With M06-HF, we obtain for Mg<sub>3</sub>HgSSe<sub>3</sub> [Pm] a calculated band gap of 6.87 eV.
Calculations on ScBiO<sub>3</sub> [Cc] (at a pressure of 2.5 GPa) with DFT-r2SCAN yield a calculated band gap of 3.06 eV.
With DFT-HSE06, we obtain for tin(II) bromide [P-3m1] a calculated band gap of 2.74 eV. Experimentally, SnBr2 (Pnma) has a band gap of 3.4 eV (powder, 300 K, diffuse reflectance).
With DFT-PBEsol, we obtain for Pb<sub>2</sub>CoVO<sub>6</sub> [Fm-3m] (at the lattice parameters of Pb<sub>2</sub>CoNbO<sub>6</sub>) (remark: doubtful: the cells may be in different spin or electronic states, so their differences needn't come from the stated change) a magnetic moment of 0.25 μB/atom.